Calculated properties

Formula & Symmetry & System & Functional & Remark & Result & experimental value \\
\hline
amorphous Al2O3 with 7.2 OH per nm², carrying the product of O-H* + WCl5 → O-WCl4* + HCl & - & H2 adsorbed, 1.11 nm² surface unit cell & r²SCAN+rVV10 & one patch of a glass that a learned potential made; the precursor's own reaction is doubtful; the slab has a lower form & shortest distance from the molecule's H to the surface's W 2.49 Å; net Bader charge of the adsorbed molecule 0.02 e & - \\
interstitial O in amorphous In-Ga oxide (In:Ga = 1:5) & - & at a site where it rests at charge 0 as a peroxide ion, with O bonded to Ga at 1.91 Å, Ga at 2.04 Å, and O bonded to Ga at 2.08 Å, Ga at 2.21 Å & DFT (r2SCAN) & a learned potential made the glass; not checked against measurements, and a related check on crystals missed; the RPA puts such levels lower in energy; one site in one model; includes a lasting rearrangement of the glass & transition level below conduction band (0/-2) 0.99 eV & - \\
isolated Na⁰–Zr⁰ atom pair & - & state: lowest found, energy reference: free atoms & scalar-relativistic PBE0 & not checked against measurements & interaction energy (0.5 Å apart) 909.9 eV; interaction energy (0.6 Å apart) 511.3 eV; interaction energy (0.7 Å apart) 297.2 eV; interaction energy (0.8 Å apart) 183.8 eV; interaction energy (0.9 Å apart) 120.5 eV; interaction energy (1 Å apart) 82.22 eV & - \\
pristine TiN(100) & - & reaction MoCl5 → MoCl5* (between the inhibitors) at a full inhibitor layer of benzotriazole (bound by benzotriazole → C6H4N3* + ½ H2; 5.0 per nm²), less one molecule per cell,, supercell area 1.78 nm², p_gas = 10 Pa & transition-state theory on optB88-vdW//r²SCAN+rVV10 & not checked against measurements; from a constrained structure, not a true saddle; its electronic state is in doubt; the adsorbed precursor is ionized, so this holds only at about one per cell; the top may be a constrained point on the way into the layer; with estimated vibrations & Arrhenius activation energy of the reaction from the adsorbed state (400 °C) 1.56 eV; log10 of the rate constant of the reaction from the adsorbed state in s⁻¹ (400 °C) 0.5; log10 of the forward rate per site in s⁻¹, ignoring the reverse reaction (400 °C) -4.9 & - \\
CaPtP & #26 & at the r2SCAN equilibrium geometry, lattice constants ordered a < c < b & r²SCAN + spin-orbit coupling + Boltzmann transport with a constant relaxation time & the same calculation in r2SCAN missed its lab check on Hall coefficients for a constant mean free path; its Fermi surface is small, so slight doping could change this greatly; it has a gap, or nearly one, in some functional, so may be no metal; a component's sign depends on the scattering that is assumed; so anisotropic that a polycrystal's value can lie far from the mean & ordinary weak-field Hall coefficient at 295 K (negative if electron-like) (field along a) 232 ×10⁻¹⁰ m³/C; ordinary weak-field Hall coefficient at 295 K (negative if electron-like) (field along b) 128 ×10⁻¹⁰ m³/C; ordinary weak-field Hall coefficient at 295 K (negative if electron-like) (field along c) -12.6 ×10⁻¹⁰ m³/C; ordinary weak-field Hall coefficient at 295 K (negative if electron-like) (averaged over directions) 116 ×10⁻¹⁰ m³/C & - \\
polar orthorhombic (Pca21) Hf0.5Zr0.5O2 with N on 6.25% of the anion sites and compensating vacancies on 3.12% of the O sites & - & stress-free, one quasi-random Hf16Zr16O58N4 cell & hybrid DFT (HSE06) & not checked against measurements & lattice constant a 5.217 Å; lattice constant b 5.068 Å; lattice constant c 5.086 Å & - \\
isolated Xe⁰–Cs⁰ atom pair & - & lowest-lying state found, central collision (b = 0), energy in the centre-of-mass frame & scalar-relativistic ωB97M-V & not checked against measurements & distance of closest approach (at 1 eV) 2.958 Å; distance of closest approach (at 3 eV) 2.601 Å; distance of closest approach (at 10 eV) 2.190 Å; distance of closest approach (at 30 eV) 1.808 Å; distance of closest approach (at 100 eV) 1.387 Å; distance of closest approach (at 300 eV) 1.050 Å & - \\
rock-salt SnAs & Fm-3m & - & DFT-PBEsol & - & lattice constant a 5.7131 Å & a = 5.723 Å (NaCl-type, X-ray powder diffraction) \\